Computed values

Within PBE+D3, Bi3SbSeTe5 in Cm is found to have a volume of 33 Å³ per atom.

Within GGA-PBEsol, ScV3As5 in P-62m (at 6 GPa) is found to have a volume of 21 Å³ per atom.

LaAgO2 in P-6m2 was studied in SevenNet-0 (machine-learned potential), where its volume equals 19 Å³ per atom.

ordered Ba0.5Ca0.5AuSi in Pmm2 (-3% uniaxial strain along [001]) was studied in PET-OMAD-S (machine-learned potential), where its volume equals 24 Å³ per atom.

Within r²SCAN, cubic AgTaO3 is found to have a volume of 12 Å³ per atom. As measured, AgTaO3 (R3c) has a volume of 12.10 Å³/atom (diffraction).

Within GGA-PBE, TiSi in Cmmm is found to have a volume of 15 Å³ per atom.

Nb2W2Mo in I4/mmm (+4.5% biaxial strain in the (001) plane) was studied in LDA, where its volume equals 17 Å³ per atom.

ordered Hf0.25Zr0.25Ti0.5N in Pmmm (+1.2% biaxial strain in the (100) plane) was studied in SevenNet-l3i5 (machine-learned potential), where its volume equals 11 Å³ per atom.

Within AM05, ordered Sc0.75Ga0.25N in R-3m is found to have a volume of 11 Å³ per atom.

Within GFN1-xTB (tight binding), In3P2As in P3m1 (-2% biaxial strain in the (0001) plane) is found to have a volume of 26 Å³ per atom.

Hg3Al2S6 in R3 was studied in r²SCAN, where its volume equals 25 Å³ per atom.

Within MACE-MPA-0 (machine-learned potential), In7AlP7As in Pm (+0.5% biaxial strain in the (001) plane) is found to have a volume of 26 Å³ per atom.

La4Y2O9 in C2/m was studied in r²SCAN, where its volume equals 15 Å³ per atom.

BaSrZr2O6 in P4/mmm (P4/mmm order with 67% unlike pairs) was studied in rigid-ion Morse (force field), where its volume equals 15 Å³ per atom.

ordered Mg0.4Zn0.6O in I-4m2 (at 3 GPa) was studied in LDA, where its volume equals 11 Å³ per atom.

ordered Mg0.25Zn0.75O in P3m1 was studied in GGA-PBE, where its volume equals 12 Å³ per atom.